Compound	Symmetry	Method	Bulk modulus [GPa]	experimental value
monoclinic Ga2S3	Cc	r²SCAN+rVV10	42	bulk modulus = 47 GPa (powder, high-pressure X-ray diffraction)
V2Tm2O7	Fd-3m, cubic	r²SCAN+U	220	-
Hg2Ag5CuPd8	P4/mmm, tetragonal	DFT (r2SCAN)	139	-
W2TiO6	P21/c, monoclinic	DFT (r2SCAN)	270	-
ZnAg2SiSe4	Pc, monoclinic	r²SCAN+rVV10	59	-
ThY7N8	Fm-3m, cubic	DFT (r2SCAN)	171	-
La5BaTe8	I-4, tetragonal	r²SCAN+rVV10	51	-
SnGaSbO6	P42nm, tetragonal	DFT-LDA	214	-
Mo3Lu	P4/nmm, tetragonal	DFT (r2SCAN)	135	-
PtEr	Cmcm, orthorhombic	DFT (r2SCAN)	118	-
Mn3Ra2Rb2TeO12	P-3m1, trigonal	r²SCAN+U	63	-
Pb5Cd3S8	R-3m	r²SCAN+rVV10	68	-
TaBa2Sb3	Pnma, orthorhombic	DFT (r2SCAN)	32	-
ordered Ge0.75Si0.25O2	P21/c, monoclinic	DFT (r2SCAN)	265	-
ZrInNaTeSe6	C2, monoclinic	r²SCAN+rVV10	26	-
InSr2N	Cmcm, orthorhombic	DFT (r2SCAN)	39	-
Au3Cu6Pt3Y	Imm2, orthorhombic	DFT-LDA	192	-
Au9AgCu12Pd2	P4mm, tetragonal	DFT (r2SCAN)	155	-
AgCu3Pt4Na4	C2/m, monoclinic	DFT (r2SCAN)	96	-
Ta2Zr5RbN8	R-3m, rhombohedral	DFT (r2SCAN)	214	-
Ta2CSe	R-3m, rhombohedral	DFT (r2SCAN)	77	-
LiAs3O8	C2/c, monoclinic	r²SCAN+rVV10	185	-
In2CuAsTe2	I-4m2, tetragonal	r²SCAN+rVV10	55	-
RhNi2Fe	P4/mmm, tetragonal	DFT (r2SCAN)	218	-
TaTi24N26	P3m1, trigonal	DFT (r2SCAN)	297	-
NiCo3Mo2Nb2Si4	P1, triclinic	DFT (r2SCAN)	249	-
Mo6LaSe4S4	P1, triclinic	DFT (r2SCAN)	80	-
NaLuW2O8	I-4	DFT (r2SCAN)	92	-
Sr3CuAsTe2	P63/mmc	r²SCAN+rVV10	46	-
Cd6K12Te11	P1, triclinic	DFT (r2SCAN)	16	-
V2RuHg	P4/nmm	DFT (r2SCAN)	132	-
Ti2Pt2Li2O9	P-1, triclinic	DFT (r2SCAN)	154	-